Calculated properties

[r²SCAN] U2SiN4 (I4/mmm): density = 11.57 g/cm³, decomposition energy (negative if stable) = 182 meV/atom, E_coh per atom = 6.30 eV per atom, DOS(E_F) = 0.36 per eV per atom
[GGA-PBEsol] Li2MnO2 (P-3m1), compare: mixture: volume calculated with the PBEsol functional = 8.98 Å³ per atom, energy of formation ΔE_f (GGA-PBEsol) = -1.583 eV per atom, largest atomic magnetic moment calculated with the PBEsol functional = 4.04 μB [measured: volume = 9.38 Å³/atom (diffraction)]
[PBEsol+U+V] FeF3 (Pnma), element: Fe: mean linear-response U = 5.99 eV, linear-response inter-site V averaged over the ligands = 1.40 eV, d-projected weight at the valence-band maximum (VBM) within PBEsol+U+V = 15 %
[PBEsol+DMFT at 600 K, paramagnetic] K2CoTe2 (Ibam), double counting: following, kelvin: 600: paramagnetic DFT+DMFT gap = 2.0 eV, largest long-time local moment (z component, paramagnetic DMFT) = 2.8 μB, largest instantaneous local magnetic moment along one axis from DMFT = 2.86 μB
[r²SCAN] ScTiBeSi2 (Cmcm): total magnetic moment per atom = 0.00 μB/atom
[r²SCAN+U+rVV10] NaMnF4 (P2/c): E_f = -2.90 eV per atom
[GGA-PBE] cation-ordered orthorhombic zinc titanium nitride: total magnetic moment per atom = 0.00 μB/atom
[HSE] BaPb3O3Cl2 (P1): atomic volume = 27.7 Å³ per atom
[r²SCAN with spin-orbit coupling] CdTe (cadmium(II) telluride): r2SCAN valence-band split-off energy = 0.834 eV, r2SCAN spin splitting at the valence band maximum = 0.000 meV, CB-edge spin splitting Δ_c from r2SCAN = 0.000 meV, Rashba parameter at the conduction band minimum (r2SCAN) = 0.00 eV Å, r2SCAN VBM valley splitting = 0.000 meV
[HSEsol] KAuS2 (C2/m): calculated lowest direct bandgap = 2.23 eV, density = 4.59 g/cm³, decomposition energy (negative if stable) = 30 meV/atom
[HSEsol] LuInN2 (I41/amd): E_f = -0.91 eV per atom
[r²SCAN] MgCN2 (I-42d): E_f = -0.18 eV per atom [measured: MgCN2 (R-3m): formation enthalpy = -61 kcal/mol, or -0.661 eV/atom (298 K)]
[r²SCAN] K2HgO2 (I4/mmm): calculated lowest direct bandgap = 2.70 eV
[r²SCAN] Zr3CdAl3 (P-6m2): atomic volume = 19.5 Å³ per atom
[r²SCAN+D4] Bi2Ge3Te6 (R-3m): E_f = -0.12 eV per atom [measured: formation enthalpy = -234 kJ/mol]
[r²SCAN] EuCu3O4 (Pm-3n): total magnetic moment per atom = 0.00 μB/atom
[GGA-PBE] Na3LuBr6 (P21/c): atomic volume = 30.4 Å³ per atom
[r²SCANh] cubic lead difluoride: calculated lowest direct bandgap = 5.82 eV, density = 7.88 g/cm³ [measured: band gap = 5.84 eV (298 K, reflectance), density = 7.79 g/cm³ (fluorite, 300 K, X-ray density)]
[r²SCAN+U] CrMoOF4 (P-1): maximum local magnetic moment = 2.37 μB, magnetisation μ_0M = 0.00 T, magnetic energy difference ΔE = E_other − E_FM (lowest-energy other order) = -20 meV per magnetic atom
[GGA-PBE] Ag2Be6S7 (I-4m2): total magnetic moment per atom = 0.00 μB/atom
[r²SCAN] CoSn (P6/mmm): bulk modulus K = 144 GPa
[r²SCAN] ErCuAs2 (P4/nmm) (remark: 4f moments left out): total magnetic moment per atom = 0.00 μB/atom
[r²SCAN+U] FeSn2F6 (P1): atomic volume = 16.2 Å³ per atom
[a learned potential, on a structure that the potential relaxed and DFT didn't] Li9Ge2 (R-3m): MLIP-relaxed volume (no DFT relaxation) = 16.11 Å³ per atom, MLIP formation energy (MLIP-relaxed structure, no DFT relaxation) = -0.268 eV per atom, ΔE_MLIP vs. competing phases (MLIP-relaxed, not DFT-relaxed) = 38 meV/atom